Computed values

CaF2 (Fm-3m, cubic), (110)-oriented surface, 9.4 Å thick by HSE06@PBE => calculated direct gap Eg,dir 7.633 eV; vs expt.: bulk CaF2 (fluorite, Fm-3m): smallest direct gap = 11.7 eV (single crystal, Γ15-Γ1 interband transition, above exciton peak, reflection spectra)
wurtzite AlN (P63mc), (11-20) surface, 4.7 Å film by LDA => calculated direct gap Eg,dir 2.108 eV; vs expt.: bulk AlN (adamantine, P63mc): band gap = 6.2 eV (300 K)
IrSbS (Pmn2_1, orthorhombic), (100)-oriented surface, 7.7 Å thick by HSE06 (remark: doubtful: the step to a band edge, which was taken from another method's bands, may not hold here) => calculated direct gap Eg,dir 0.294 eV
CdHgSTe (R3m, rhombohedral), (11-20)-oriented surface, 6.6 Å thick by LDA => calculated direct gap Eg,dir 1.220 eV
wurtzite ZnTe (P6_3mc, hexagonal), (10-10)-oriented surface, 7.5 Å thick by HSE06@PBE => calculated direct gap Eg,dir 2.543 eV; vs expt.: ZnTe (P63mc): band gap = 2.3 eV (nanostructure, micro-photoluminescence of single nanowires at room temperature)
tetragonal AgInSe2, (110)-oriented surface, 6.4 Å thick by HSEsol => calculated direct gap Eg,dir 2.256 eV; vs expt.: bulk AgInSe2 (chalcopyrite, I-42d): band gap = 1.24 eV (300 K)
Sc4InN5 (C2/m, monoclinic), (100)-oriented surface, 18.4 Å thick by HSEsol => calculated direct gap Eg,dir 1.087 eV
In2TeSe (R3m, rhombohedral), two-dimensional crystal, 1-layer by LDA (VWN) => calculated direct gap Eg,dir 1.010 eV
NaLuS2 (R-3m, rhombohedral), (11-20)-oriented surface, 3.8 Å thick by HSE06 => calculated direct gap Eg,dir 4.144 eV
Ge4Si (C2/m), (001) surface, 16.5 Å film, hydrogen-capped by PBEsol => calculated direct gap Eg,dir 0.760 eV; vs expt.: Si0.2Ge0.8 (hexagonal (lonsdaleite, 2H) random alloy, P63/mmc): band gap = 0.57 eV (nanostructure, 4 K, photoluminescence)
Pb6S5Se (P2/m, monoclinic) by PBE => calculated direct gap Eg,dir 0.448 eV
ilmenite ZnSnO3, (0001)-oriented surface, 19.1 Å thick by LDA => calculated direct gap Eg,dir 1.536 eV; vs expt.: bulk ZnSnO3 (R-3): band gap = 3.7 eV (powder, optical absorption)
alpha-CdSO4 by PBE => calculated direct gap Eg,dir 3.266 eV
InBAlAs3 (Imm2), (100) surface, 7.6 Å film by r²SCAN => calculated direct gap Eg,dir 0.580 eV
rock-salt PbTe (Fm-3m) by HSE06@PBE => calculated direct gap Eg,dir 1.102 eV; vs expt.: smallest direct gap = 0.32 eV (rocksalt, 300 K)
cubic CdSe (F-43m, cubic) by HSE06@PBE => calculated direct gap Eg,dir 1.321 eV; vs expt.: band gap = 1.7 eV (sphalerite, 300 K, direct)